First-principles data

According to DFT-PBEsol, Cu2SiTe3 [No. 8] (Cm order) has an enthalpy of formation of 0.0 eV per atom.
At the rSCAN level, Mn2PdFeN [No. 123] shows a calculated bandgap of 0.0 eV.
According to DFT-r2SCAN, Pd4MnSc [No. 216] has an enthalpy of formation of -0.5 eV per atom.
At the DFT-PBEsol level, wurtzite ZnPo (+1% biaxial strain in the (0001) plane) shows a mean atomic volume of 31 Å3/atom. Experiment gives unstrained ZnPo (F-43m) a volume of 31.39 Å³/atom (diffraction).
According to GW (G0W0@r²SCAN), Hf3Ba4Se10 [No. 139] has a calculated minimum direct band gap of 1.380 eV.
According to DFT-r2SCAN, Mo13Nb3 [No. 38] (-2.4% biaxial strain in the (001) plane, other dimensions held) has a mean distance to the closest neighbouring atom of 2.673 Å, a distance from niobium to the closest atom in its first coordination shell of 2.684 Å and a distance from niobium to the furthest atom in its first coordination sphere of 2.741 Å.
According to HSEsol, a sheet of ScGeBiTe4 (+1% biaxial strain in its plane) has a calculated minimum direct band gap of 1.205 eV and a hole effective mass mh* harmonically averaged over directions of 0.463 m_0.
At the HISS level, Zr6CO2 [No. 162] shows a density of states N(E) averaged over approximately EF ± 0.2 eV of 0.552 states/eV per atom.
According to DFT-r2SCAN, MnNi3La2Ge4 [No. 115] has a unit cell dimension a of 4.192 Å, a cell parameter along the c axis of 10.07 Å, a mass density of 7.502 g/cm³ and a mean distance to the closest neighbouring atom of 2.598 Å.
According to LAK, Sc6WO12 [R-3] (at 1.5 GPa) has a hole effective mass mh* harmonically averaged over directions of 1.175 m_0.
At the DFT-HSE06 level, AlNi2Co [No. 123] shows a density of states N(E) averaged over approximately EF ± 0.2 eV of 0.306 states/eV per atom, a degree of spin polarisation around EF of -27.09 % and a largest on-site spin moment of 1.852 μB.
At the DFT-PBEsol level, NbCoCu4 [F-43m] shows a density of states N(E) averaged over approximately EF ± 0.2 eV of 0.426 states/eV per atom, a polycrystalline shear modulus in the Voigt-Reuss-Hill approximation of 77.81 GPa, a VRH Young's modulus of 206.5 GPa, an elastic tensor component C11 of 322.6 GPa, an elastic tensor component C12 of 137.7 GPa and an elastic tensor component C44 of 69.32 GPa.
According to vdW-DF2, Cs2NbO3F [I4mm] (remark: without LO-TO splitting) has a highest-frequency Γ mode without LO–TO splitting of 744 cm⁻¹.
According to BEEF-vdW, SnVTa2Se8 [No. 156] (-3% uniaxial strain along [11-20], other dimensions held) has a total magnetic moment per atom of 0.1 μB/atom.
According to AM05, Ir2GaHf [No. 225] has a density of states N(E) averaged over approximately EF ± 0.2 eV of 1.010 states/eV per atom and a mean carrier speed at the Fermi energy of 2.662 10⁵ m/s.
At the DFT-r2SCAN level, In2CoSc3 [No. 123] (remark: doubtful: it includes the strain energy of another functional's geometry) shows an enthalpy of formation of -0.5 eV per atom.
At the DFT-r2SCAN level, Sn4Ge2S3Te3 [No. 156] shows a unit cell dimension a of 4.192 Å, a cell parameter along the c axis of 21.42 Å, a mass density of 5.600 g/cm³ and a mean distance to the closest neighbouring atom of 2.840 Å.
According to MACE-MPA-0 (machine-learned potential), AuSr2AsO6 [No. 12] (-0.75% biaxial strain in the (010) plane) has a mean atomic volume of 14 Å3/atom.
At the v2-sregTM level, Al3Co3WTa [No. 25] shows a total magnetic moment per atom of 0.3 μB/atom.
At the DFT-HSE06 level, ZnSr2F6 [No. 139] shows an enthalpy of formation of -3.5 eV per atom.
At the DFT-r2SCAN level, SnPbMg2S4 [No. 10] (remark: doubtful) shows an electron effective mass m* of 0.33 m_0.
At the rSCAN level, NiSr2F6 [No. 164] shows a total magnetic moment per atom of 0.2 μB/atom.
According to DFT-r2SCAN, Ag2TlFeS4 [I-4] (on the lattice of Ag2TlInS4) has a density of states N(E) averaged over approximately EF ± 0.2 eV of 0.129 states/eV per atom, a degree of spin polarisation around EF of 21.66 % and a largest on-site spin moment of 3.714 μB.
At the PET-OMat-S (machine-learned potential) level, SrPdSb3 [I4mm] (remark: without LO-TO splitting) shows a highest-frequency Γ mode without LO–TO splitting of 154 cm⁻¹.
At the r²SCAN+D3(BJ) level, tetragonal Ti3Bi4O12 shows a unit cell dimension a of 3.808 Å, a cell parameter along the c axis of 32.54 Å, a mass density of 8.246 g/cm³ and a mean distance to the closest neighbouring atom of 2.033 Å. Experiment gives Ti3Bi4O12 (I4/mmm) a = 3.866 Å (Aurivillius, I4/mmm) and a density of 7.96 g/cm³ (tetragonal).
At the DFT-PBEsol level, Co5Ta [No. 12] shows a density of states N(E) averaged over approximately EF ± 0.2 eV of 1.148 states/eV per atom, a degree of spin polarisation around EF of -46.38 %, a polycrystalline shear modulus in the Voigt-Reuss-Hill approximation of 105.0 GPa, a VRH Young's modulus of 274.9 GPa, a largest on-site spin moment of 1.319 μB and a VRH Poisson's ratio of 0.309.
At the DFT-r2SCAN level, InCo2FeN [No. 123] shows a total magnetic moment per atom of 0.9 μB/atom.
At the DFT-PBEsol level, AgAu [No. 166] shows an enthalpy of formation of 0.0 eV per atom. Experimentally, Ag0.5Au0.5 (alloy, Fm-3m) has a formation enthalpy of -0.95 kcal/mol (solid solution).
At the MACE-MPA-0 (machine-learned potential) level, Sn8S4SeTe3 [No. 12] shows a mean atomic volume of 28 Å3/atom.
According to DFT-PBEsol, Cr2PtPdNi2 [P4/mmm] (remark: not the ground state; doubtful) has an enthalpy of formation of 0.0 eV per atom.
According to MACE-MPA-0+D3(BJ) (machine-learned potential), Sn3CdMg2O6 [No. 8] (remark: without LO-TO splitting) has a highest-frequency Γ mode without LO–TO splitting of 540 cm⁻¹.
According to PET-OMat-S (machine-learned potential), Au6TiY [No. 1] (P1 order with 67% unlike pairs) has an enthalpy of formation of -0.5 eV per atom.